* ScIn2GaO6 [R3]: r²SCAN (remark: doubtful: it includes the strain energy of another functional's geometry) enthalpy of formation -2.35 eV per atom
* W2Mo2SSe7 [P3m1], under biaxial strain of -1% in the (0001) plane: GFN1-xTB (tight binding) conduction-band effective mass 0.96 m_0
* YInAlP3 [I4mm]: PET-OMAD-S (machine-learned potential) average volume per atom 19.7 Å3/atom
* BaSrIn2O5 [Cc]: SevenNet-0 (machine-learned potential) (remark: without LO-TO splitting) highest phonon wavenumber at q = 0 (without LO–TO splitting) 601 cm^-1
* Nb2VRu3Si3 [Amm2]: SevenNet-0 (machine-learned potential) enthalpy of formation -0.64 eV per atom
* AgBiO2 [C2/m]: SevenNet-l3i5+D3(BJ) (machine-learned potential) enthalpy of formation -0.79 eV per atom
* SnLaSbTe4, sheet: revTPSS hole effective mass (harmonic mean over directions) 0.293 m_0
* CrNbVN3 [P-6]: LAK computed electronic band gap 0.00 eV
* TiMoSi2 [Pmn21], applied [001]–[100] shear of +3%: PBEsol electronic DOS in a window of about ±0.2 eV centered on the Fermi energy 0.498 states/eV per atom, strain energy 3.626 meV atom⁻¹, shearing stress (τ) 2.742 GPa
* BaDyFe2O5 [Pmma]: PBE+U lattice parameter along the a axis 7.891 Å, b-axis length 3.965 Å, cell parameter along the c axis 7.737 Å; vs experiment: a = 8.045, b = 3.851, c = 7.547 Å (diffraction, on the paper's own axes)
* InGaAl2N4 [P-4m2]: r²SCAN elastic Debye temperature θD 638.2 K
* CsK2Mn2F7 [I4/mmm]: r²SCAN magnetic moment 0.00 μB/atom
* β-H2CoO2, under biaxial strain of +1.6% in the (0001) plane: HSE06 magnetic moment 0.60 μB/atom
* face-centered cubic platinum: PBEsol elastic modulus C44 77.91 GPa; vs experiment: C44 76.5 GPa (single crystal, 300 K)
* gallium(III) nitride, nanosheet: PBEsol conduction-band effective mass 0.24 m_0
* BaSrZrSnO6 [F-43m], -1.5% uniaxial strain along [001]: PBEsol average volume per atom 13.9 Å3/atom